compound; space group; system; theory; remark; work function φ [eV]; expt.
VHfO₄(100); P-42₁m, no. 113; 7.0 Å film; WC; -; 4.72; -
IrRuGe₂(010); Pmn2₁, no. 31; 5.9 Å film; GGA-PBE; -; 4.96; -
Cu₅Ni₂(100); C2/m, no. 12; 12.4 Å film; GGA-PBEsol; -; 4.67; -
body-centered cubic gold(111); -; 9.4 Å film; GGA-PBE; -; 4.93; Au (Fm-3m): work function = 5.3 eV (single crystal, (111) face)
Ta₆CN₅(010); Amm2, no. 38; 4.6 Å film; RPBE; -; 4.05; -
ordered Ta₀.₅Nb₀.₅N; -; (010) slab, about 12 Å thick (on the ordered crystal's own axes); GGA-PBE; -; 3.87; -
Si₂C (disilicon carbide); C222₁, no. 20; (010) surface plane, 7.3 Å film; GGA-PBE; doubtful: the cells may differ in a second way, such as a distortion that only some of them made, so their differences needn't come from the stated change; 4.52; -
ZrHf₂Se₅Te; Cm, no. 8; 2D form, 1 layer; PBE+D3(BJ); doubtful; 4.96; -
ordered Hf₀.₅Zr₀.₅C(110); P4/mmm, no. 123; 4.6 Å film; DFT-LDA; -; 3.14; -
VZrC₂(11-20); R-3m, no. 166; 4.7 Å film; r²SCAN; -; 3.82; -
Co; Fm-3m; (111) surface, 16.2 Å film; r²SCAN; -; 5.06; Co (fcc, Fm-3m): work function = 5 eV
Ag; Fm-3m; (111) surface, 9.4 Å film; PBE+D3; -; 4.52; work function = 4.46 eV ((111) face)
rock-salt holmium bismuthide(001); -; 6.3 Å film; r²SCAN; -; 4.74; -
Pt₂Si₃(0001); P6₃/mmc, no. 194; 6.1 Å film; revPBE+SOC; -; 4.11; -
Bi₃La; -; (111) slab, about 9 Å thick; r²SCAN+rVV10; -; 3.92; -
ordered Ga₀.₅In₀.₅N(10-10); R-3m, no. 166; 5.4 Å film; DFT-LDA; -; 4.82; -
ordered TiSi₀.₅Ge₀.₅(010); C2/m, no. 12; 5.5 Å film; GGA-PBE; -; 4.07; -
HfMoN2; P-6m2; (11-20) surface, 5.9 Å film; vdW-DF-C09; -; 3.75; -
AlPdTiAs(100); Pmn2₁, no. 31; 5.4 Å film; GGA-PBE; -; 4.39; -
TaSe2; P63/mmc; sheet, 1 layer; optB88-vdW; -; 5.54; TaSe2 (P63/mmc): work function = 5.5 eV (film, 4 layers, in-situ ultraviolet photoemission)
NiLaSi(110); I4₁md, no. 109; 7.3 Å film; DFT-LDA; -; 3.64; -
frohbergite (iron ditelluride); -; (010) surface plane, 9.4 Å film; RPBE; doubtful; 4.62; -
CsCl-type ruthenium aluminide(110); -; 12.6 Å film; GGA-PBEsol; -; 4.80; -
NiPtSi₂(110); P4mm, no. 99; 4.6 Å film; GGA-PBEsol; -; 5.01; -